DFT results

Formula & Symmetry & Case & Method & Result & lab value \\
\hline
Zn$_{16}$Ti$_7$SiO$_{32}$ & C2/m & (22-1) facet & r2SCAN & specific surface energy 0.99 J m⁻² & - \\
BaCaGa$_4$O$_8$ & Imm2 & - & r2SCAN & atomic volume 13.9 Å³ per atom & volume = 14.01 Å³/atom (293 K, diffraction) \\
CaHf(BO$_3$)$_2$ & R-3 & - & PBE0 & calculated energy gap 7.75 eV & - \\
KGaGe & P6$_3$/mmc & - & r2SCAN & net magnetization 0.00 μ_B/atom & - \\
CaCu4Al8 & I4/mmm & (100) surface & r2SCAN & specific surface energy 1.08 J m⁻² & - \\
PbBi$_{11}$F$_{36}$ & C2 & (310) facet & r2SCAN & specific surface energy 0.45 J m⁻² & - \\
MnIn$_7$As$_8$S$_{32}$ & I-4 & - & r2SCAN+rVV10 & G-modulus 12 GPa; elastic modulus 30 GPa & - \\
CuGa$_2$Te$_4$ & I-42m & - & r2SCAN & atomic volume 29.4 Å³ per atom & - \\
HgSnS$_3$ & Cc & - & r2SCAN & crystallographic density D$_x$ 4.96 g/cm3; energy above the lowest-energy combination of other phases 99 meV atom⁻¹; cohesive energy E$_c$ 2.79 eV per atom & - \\
ZrCuSiAs & P4/nmm & - & PBEsol & G-modulus 85 GPa; elastic modulus 213 GPa & - \\
HgIn4As4Se & R3m & interstitial Pd & r2SCAN+rVV10, against HSE06's band edges & defect donor level below the conduction band edge 0.04 eV; distance of the deepest charge transition level from the closer band edge 0.04 eV & - \\
HgBeSe2 & I-42d & (102) surface & r2SCAN+rVV10 & specific surface energy 0.46 J m⁻² & - \\
Ag$_2$Al$_2$TeSe$_3$ & C2 & - & HSE06 & calculated energy gap 2.18 eV & - \\
Ir$_3$Si$_5$ & P2$_1$/c & Ne$_\text{i}$ defect & r2SCAN, against HSE06's band edges & E$_A$ − E$_V$ 1.14 eV; distance of the deepest charge transition level from the closer band edge 0.36 eV & - \\
Pb$_3$SnTe$_4$ & P4/mmm & - & HSE06 & calculated minimum direct band gap 0.65 eV & - \\
defect chalcopyrite ZnGa2Te4 & I-4 & neutral Zn vacancy & r2SCAN+rVV10 & change in net magnetic moment per vacancy 0.00 μB & - \\
ScPtSi$_2$ & Pnma & - & r2SCAN & crystallographic density D$_x$ 7.25 g/cm3; energy above the lowest-energy combination of other phases 52 meV atom⁻¹; cohesive energy E$_c$ 5.66 eV per atom; DOS at the Fermi level 0.37 per eV per atom & - \\
La$_2$GaTe & Cmcm & (010) facet & r2SCAN & work function φ 3.49 eV & - \\
MgC$_{20}$N$_2$F$_{28}$ & P-1 & Ag$_\text{Mg}$ defect & the study of a defect (r2SCAN+rVV10, along one configuration coordinate) & full width at half-maximum (FWHM) of the defect-related PL band at 300 K 0.40 eV; defect electron-phonon coupling strength (Huang-Rhys S) 2.2 & - \\
Fe$_7$Ga & I4/mmm & (001) facet & r2SCAN & adsorption energy of intact H$_2$ (r²SCAN) -0.07 eV & - \\
Cr$_3$Ni$_{12}$Zn & P4/mmm & - & r2SCAN & formation energy -0.02 eV per atom & - \\
MgCdO2 & R-3m & - & HSE06 & calculated minimum direct band gap 3.44 eV & - \\
BaCuScS3 & Cmcm & - & r2SCAN+rVV10 & compression modulus 68 GPa & - \\
Ca3YPt4 & I4/mmm & - & r2SCAN & G-modulus 35 GPa; elastic modulus 93 GPa & - \\
Ba$_4$Mo$_3$O$_{10}$ & I4/mmm & - & HSE06 & calculated energy gap 0.00 eV & - \\
In$_7$SbSe$_{20}$ & Cm & - & r2SCAN+rVV10 & atomic volume 28.1 Å³ per atom & - \\
Mg$_3$V$_4$(PO$_4$)$_6$ & P-1 & - & r2SCAN+U & formation energy -2.71 eV per atom & - \\
LaRh$_3$Ga$_2$ & P6/mmm & (30-31) facet & r2SCAN & work function φ 3.80 eV & - \\
LaNiB3O7 & Cmme & gap: HSE06, wavelength: 589, thickness: 500 & an independent-particle absorption spectrum (r2SCAN+U, shifted to HSE06's gap) & calculated optical absorption edge minus bandgap 0.16 eV; n(589 nm) 1.87; Δn at 589 nm 0.027 & - \\
LiMg5In4 & P-1 & - & r2SCAN & formation energy -0.16 eV per atom & - \\
AgCuHgSnSe$_4$ & I-4 & - & r2SCAN+rVV10 & atomic volume 25.9 Å³ per atom & - \\
Zn$_3$TeSe$_2$ & Cc & Tl$_\text{Zn}$ defect & the study of a defect (r2SCAN+rVV10, along one configuration coordinate) & full width at half-maximum (FWHM) of the defect-related PL band at 300 K 0.34 eV; defect electron-phonon coupling strength (Huang-Rhys S) 21.5 & - \\